Experimentally, unstrained KMgF3 (Pm-3m) has a volume of 12.70 Å³/atom (diffraction). perovskite KMgF3 (space group Pm-3m) (+2% biaxial strain in the (001) plane) was studied in PET-OMAD-S (machine-learned potential), where its atomic volume equals 13.1 Å³/atom. Measurements on unstrained CaF2 (Fm-3m) find a band gap of 12.6 eV. Within DFT-PBE, fluorite calcium fluoride (+1% (111) biaxial strain) is found to have a calculated electronic band gap of 7.69 eV. Within DFT-PBEsol, rhombohedral ordered InGa0.5Al0.5O3 (space group R3) is found to have an electron effective mass of 0.21 m_e. A freestanding sheet of BiSbTe3 was studied in HSE06@PBE, where its calculated smallest direct gap equals 1.387 eV. Within HSE06@PBE, a freestanding sheet of indium(I) chloride is found to have a calculated smallest direct gap of 3.539 eV. rutile MoO2 (space group P42/mnm) (started as rutile) was studied in DFT-PBE (remark: doubtful), where its electronic DOS in a window of about ±0.2 eV centered on the Fermi energy equals 0.301 states/eV per atom and its near-E_F spin polarization equals 66.30 %. tetragonal ordered Ba0.5Sr0.5WO4 (space group I-4) was studied in DFT-PBE (remark: doubtful: it includes the strain energy of another functional's geometry), where its heat of formation equals -2.65 eV per atom. Within EDIP (force field), 6H-silicon carbide (P63mc starting geometry (form 2)) is found to have a total energy with respect to the P63mc structure (form 1) of 0.00 meV/atom. rhombohedral ReSeTe (space group R3m) was studied in DFT (LDA), where its electronic DOS in a window of about ±0.2 eV centered on the Fermi energy equals 0.771 states/eV per atom and its mean Fermi velocity ⟨v_F⟩ equals 3.240 10⁵ m/s. rhombohedral PbHgS2 (lead mercury sulfide) (space group R-3m) was studied in HSEsol, where its calculated smallest direct gap equals 1.324 eV. baddeleyite-type titania (space group P21/c) (under biaxial strain of +3% in the (100) plane, other dimensions fixed) was studied in hybrid DFT (HSE06) (remark: doubtful: it includes the strain energy of another functional's geometry), where its energy difference ΔE with respect to the unstrained lattice equals 14.05 meV/atom. A freestanding sheet of platinum ditelluride was studied in DFT (LDA), where its IP equals 4.93 eV.